First-principles data

| Crystal | Symmetry | Case | Functional | Remark | Result | lab value |
|---|---|---|---|---|---|---|
| gallium monoarsenide (GaAs) | - | - | GFN1-xTB (tight binding) | - | mean atomic volume 24.1 Å^3/atom | volume 22.59 Å³/atom (diffraction) |
| BaPbTiSnO6 | Ama2 | - | GGA-PBE | - | density ρ 6.603 g cm⁻³; average nearest-neighbor distance ⟨dNN⟩ 2.062 Å; length of lattice vector a 7.862 Å; lattice constant b 7.822 Å; unit-cell edge length c 9.930 Å | - |
| NiFe2Co | P-6m2 | - | PET-OMat-S (machine-learned potential) | - | formation energy per atom 0.04 eV per atom | - |
| CoAuSn8 | C222 | - | SevenNet-0 (machine-learned potential) | - | formation energy per atom -0.11 eV per atom | - |
| TaNbN2 | P-6 | - | GGA-PBEsol | - | wavenumber of the lowest-lying optical phonon at the Brillouin zone centre (negative if imaginary) 155.4 1/cm | - |
| Cs2SBr3I3 | R3m | - | LAK | - | theoretical lowest direct bandgap 1.407 eV | - |
| HfReS2Se2 | P3m1 | - | GGA-PBE | - | N(E) within ~0.4 eV of EF 0.432 states/eV per atom | - |
| MoSSe | P63mc | - | HSE06+D3(BJ) | - | theoretical lowest direct bandgap 2.096 eV | - |
| TaVO5 | I4mm | - | PET-MAD-S 1.6 (machine-learned potential) | - | mean atomic volume 16.9 Å^3/atom | TaVO5 (Pnma): volume 16.19 Å³/atom (diffraction) |
| IrHf2NbO8 | Cmm2 | - | r²SCAN | - | formation energy per atom -2.91 eV per atom | - |
| 2H-copper(I) aluminate | P63/mmc | - | rigid-ion Morse (force field) | - | mean atomic volume 9.8 Å^3/atom | volume 9.99 Å³/atom (diffraction) |
| Sr2HfSnO6 | C2/m | - | vdW-DF-cx | - | theoretical lowest direct bandgap 3.775 eV | - |
| NiCu | Pm-3m | - | EAM (force field) | - | relative energy vs. the P4/mmm polymorph 88.22 meV/atom | - |
| CrMoO6 | - | sheet, +1% biaxial strain in its plane | PET-OMAD-S (machine-learned potential) | - | elastic strain energy 0.866 meV/atom; average in-plane stress σ2D (+ tensile, − compressive) 0.783 N/m | - |
| RhCu | P-6m2 | biaxially strained by +1% in the (0001) plane | SCAN | - | mean atomic volume 12.8 Å^3/atom | - |
| Ru4Ge3Si | R3 | - | rev-vdW-DF2 | doubtful: it includes the strain energy of another functional's geometry | formation energy per atom -0.24 eV per atom | - |